First-principles data

According to r²SCAN+rVV10, CuZnZrTe3 (space group C2/m, no. 12) has a volume of 26.8 Å3/atom. According to DFT (r2SCAN), TaMnPt6 (space group P4/mmm, no. 123) has a volume of 15.3 Å3/atom. At the DFT (r2SCAN) level, NbGe (space group Fm-3m) shows a volume of 18.0 Å3/atom. At the r²SCAN+rVV10 level, Li2PO2N (space group Cmc21) shows a volume of 9.4 Å3/atom. According to DFT (r2SCAN), Tb3Ir3Ga8 (space group Immm) has a volume of 17.9 Å3/atom. According to DFT (r2SCAN), Pu6HfO12 (space group R-3, no. 148) has a volume of 14.7 Å3/atom. At the r²SCAN+rVV10 level, BaLaTe4 (space group C2/m, no. 12) shows a volume of 36.0 Å3/atom. At the DFT (r2SCAN) level, wurtzite-stannite copper zinc silicon selenide shows a volume of 21.1 Å3/atom. According to r²SCAN+rVV10, K3BS3 (space group P2_1/c, no. 14) has a volume of 25.3 Å3/atom. In experiments on it, the volume is 25.76 Å³/atom (diffraction). According to r²SCAN+rVV10, La4SiO2 (space group Cmcm, no. 63) has a volume of 22.4 Å3/atom. At the MS2 level, ScRhAl5 (space group P4/mmm) shows a volume of 16.8 Å3/atom. At the DFT (r2SCAN) level, Tm5Ni2Bi (space group I4/mcm) shows a volume of 23.6 Å3/atom. At the DFT (r2SCAN) level, Ba2NiSi3 (space group P-62m, no. 189) shows a volume of 24.4 Å3/atom. According to HSEsol, ordered In0.2Al0.8Sb (space group Imm2, no. 44) has a volume of 29.7 Å3/atom. According to r²SCANh, Bi7ScGe6O24 (space group R3, no. 146) has a volume of 15.0 Å3/atom. According to DFT (r2SCAN), Y11Al20VO48 (space group F222, no. 22) has a volume of 10.7 Å3/atom. At the DFT (r2SCAN) level, Co7Pd24Pb (space group Pm-3m, no. 221) shows a volume of 14.6 Å3/atom. According to DFT (r2SCAN), Ba3Nb2S7 (space group I4/mmm, no. 139) has a volume of 24.9 Å3/atom. At the DFT (r2SCAN) level, BaOsB (space group P4/nmm) shows a volume of 26.2 Å3/atom. According to DFT (r2SCAN), BaTb2MgO5 (space group Pnma, no. 62) has a volume of 13.9 Å3/atom. According to r²SCAN+rVV10, Hf3O (space group R-3c) has a volume of 17.0 Å3/atom. According to DFT (r2SCAN), Cu4FeGe2S7 (space group C2, no. 5) has a volume of 18.3 Å3/atom. At the DFT (r2SCAN) level, Zr5BSb3 (space group P63/mcm) shows a volume of 20.1 Å3/atom. According to r²SCAN+rVV10, K2Ga4O7 (space group C2/c, no. 15) has a volume of 15.1 Å3/atom. At the r²SCAN+rVV10 level, InBi (space group P4/nmm) shows a volume of 30.5 Å3/atom. When it is measured, the volume is 29.88 Å³/atom (diffraction). According to r²SCAN+rVV10, CdGaSbTe (space group R3m, no. 160) has a volume of 31.4 Å3/atom. At the DFT (r2SCAN) level, full-Heusler Ni2MnSn shows a volume of 13.6 Å3/atom. Experiment gives it a volume of 13.91 Å³/atom (diffraction). At the DFT (r2SCAN) level, BaPd6Ga4 (space group P-6m2, no. 187) shows a volume of 17.2 Å3/atom. At the DFT (r2SCAN) level, ZrTaNi6 (space group P-6m2, no. 187) shows a volume of 12.4 Å3/atom. According to r²SCAN+rVV10, Ca2Ni2Zn (space group Immm) has a volume of 18.6 Å3/atom. At the DFT (r2SCAN) level, AgRhS2 (space group R3m, no. 160) shows a volume of 18.2 Å3/atom. At the r²SCAN0 level, Y8ScAl7O24 (space group P-1) shows a volume of 10.3 Å3/atom.